According to GGA-PBEsol, VFeNi6 (Fm-3m) has a volume of 10.7 Å3/atom. At the RPBE level, Hf2 O8 Ti1 V1 (P2, no. 3) (remark: doubtful: the average over energy may be far from the value at the Fermi level itself, and can even change the other way) shows a density of electronic states g(E) within roughly 0.4 eV on either side of the Fermi level of 0.266 states/eV per atom and a spin polarization ratio near the Fermi energy of 99.22 %. According to GGA-PBE, Ta2NbN3 (P-6m2) (remark: doubtful: it includes the strain energy of another functional's geometry) has a relative energy vs. the Imm2 ordering with 50% heteroatomic pairs of 0.654 meV atom⁻¹. At the GGA-PBE level, SnTiFe2H2 (Amm2) shows a volume of 10.9 Å3/atom. According to PET-MAD-S 1.6 (machine-learned potential), Hf1 N3 Ti1 Zr1 (Imm2, no. 44) (+0.75% equibiaxial strain in (001)) has a volume of 11.3 Å3/atom. At the SevenNet-0 (machine-learned potential) level, rock-salt NbC (Fm-3m) (-0.8% biaxial strain in the (001) plane) shows a wavenumber of the lowest-lying optical phonon at the Brillouin zone centre (negative if imaginary) of 359.4 1/cm. At the HSE06@PBE level, a 2D sheet of Ga1 In2 Te3 (with the lattice vectors of In<sub>2</sub>GaSe<sub>3</sub>) shows a conduction band minimum below the vacuum level of 3.50 eV. According to GGA-PBEsol, C1 Ge3 (P3m1, no. 156) (-2.4% uniaxial deformation along [11-20], cell otherwise fixed) has a mean NN distance of 2.132 angstrom, a minimum first-shell coordination distance d<sub>min</sub> of C of 1.988 angstrom and a longest C bond length in the first coordination shell of 2.157 angstrom. According to r2SCAN meta-GGA, Mo1 Si4 Ti2 Zr1 (Pm, no. 6) has a density of electronic states g(E) within roughly 0.2 eV on either side of the Fermi level of 0.506 states/eV per atom. At the rev-vdW-DF2 level, Mo1 S6 Se2 W3 (Cm, no. 8) ([001] axis strained uniaxially by +0.8%) shows a computed bandgap energy of 0.77 eV. At the GGA-PBE level, Al1 Re2 V1 (F-43m, no. 216) ([001] axis strained uniaxially by +1.5%) shows a computed bandgap energy of 0.00 eV. At the GGA-PBE level, Ca2 Mg1 Pb2 Sr1 (Pmn2<sub>1</sub>, no. 31) shows a volume of 34.6 Å3/atom. At the optB88-vdW level, Ge1 O3 Ti1 (P4mm, no. 99) shows a volume of 12.9 Å3/atom. According to GGA-PBE, Al1 Ga2 In1 O6 (Cm, no. 8) has an electron effective mass m* of 0.25 mₑ. According to r2SCAN+D3(BJ), Sn2GeSiO8 (P2/m) (-3% biaxial strain in the (001) plane, other dimensions held) has a strain energy per atom of 34.66 meV atom⁻¹ and a mean in-plane stress σ<sub>∥</sub> (positive = tensile) of -18.66 GPa. According to MACE-MPA-0 (machine-learned potential), Cd1 Co2 O6 Si1 (P-3m1, no. 164) (remark: doubtful: it relaxed to a cell whose proportions differ from the given one's by over 8%; without LO-TO splitting) has a highest phonon wavenumber at q = 0 (without LO–TO splitting) of 617 1/cm. According to GGA-PBE, Ga1 Mg3 P1 (Pm-3m, no. 221) has an E<sub>f</sub> of -0.02 eV/atom. At the GGA-PBE level, ordered PtSi<sub>0.25</sub>Ge<sub>0.75</sub> (Pm, no. 6) (under 6 GPa pressure) shows a density of electronic states g(E) within roughly 0.2 eV on either side of the Fermi level of 0.248 states/eV per atom. According to r2SCAN meta-GGA, SC16 gallium arsenide has a volume of 21.1 Å3/atom. In experiments on GaAs (F-43m), the volume is 22.59 Å³/atom (diffraction). At the GGA-PBEsol level, Al1 Ga1 In2 Sb4 (Pmm2, no. 25) ([010] axis strained uniaxially by +1.5%) shows a volume of 31.9 Å3/atom. At the PBE+D3(BJ) level, Al1 As8 B7 (Imm2, no. 44) (remark: doubtful) shows a density of electronic states g(E) within roughly 0.4 eV on either side of the Fermi level of 0.061 states/eV per atom. According to HSE06@PBE, a 2D sheet of Bi2 In1 S6 Sb1 (remark: doubtful) has an IP of 6.22 eV. According to GGA-PBEsol, Au1 Cu2 Sn1 (Fm-3m, no. 225) has a density of electronic states g(E) within roughly 0.2 eV on either side of the Fermi level of 0.258 states/eV per atom and a mean magnitude of the group velocity on the Fermi surface of 11.01 10⁵ m/s. At the PBE0 level, titanium dioxide (Fd-3m, no. 227) shows a computed E<sub>g</sub>^dir of 5.728 eV. Experimentally, TiO2 (anatase, I41/amd) has a smallest direct gap of 3.98 eV (experiment quoted from earlier work). At the PBE+D3 level, wurtzite ZnS (P63mc) (+1.2% biaxial strain in the (0001) plane) shows a volume of 19.8 Å3/atom. In the lab, unstrained ZnS (P63mc) shows a volume of 19.81 Å³/atom (diffraction). At the LAK level, Al1 Co1 Cu1 Ti1 (Pmmm, no. 47) shows a density of electronic states g(E) within roughly 0.2 eV on either side of the Fermi level of 0.700 states/eV per atom and a mean magnitude of the group velocity on the Fermi surface of 3.350 10⁵ m/s. According to GGA-PBEsol, Cu5 Ni1 (C2/m, no. 12) (-1.5% equibiaxial strain in (001)) has a longest Ni bond length in the first coordination shell of 2.522 angstrom and a strain along the (001) plane normal of 1.073 %. At the vdW-DF-cx level, In3 Na5 O4 (C2/m, no. 12) shows an E<sub>f</sub> of -1.11 eV/atom. At the MACE-MPA-0 (machine-learned potential) level, a 2D sheet of hafnium diselenide (ε<sub>yy</sub> = +2.4%, other strain components zero, y in-plane and ⊥ shortest lattice vector) shows a strain energy per atom of 4.675 meV atom⁻¹ and a σ<sub>2D</sub> (uniaxial, tensile positive) of 1.464 N/m. According to HSE06@PBE, a sheet of Sb4Se3Te3 (+1.5% uniaxial strain along a shortest lattice vector) has an IP of 5.46 eV. At the GGA-PBEsol level, orthorhombic indium monosulfide (under 3 GPa pressure) shows a wavenumber of the lowest-lying optical phonon at the Brillouin zone centre (negative if imaginary) of 37.92 1/cm. At the vdW-DF level, thallium gallium telluride (P-6m2, no. 187) (remark: doubtful: it includes the strain energy of another functional's geometry) shows an E<sub>f</sub> of -0.16 eV/atom.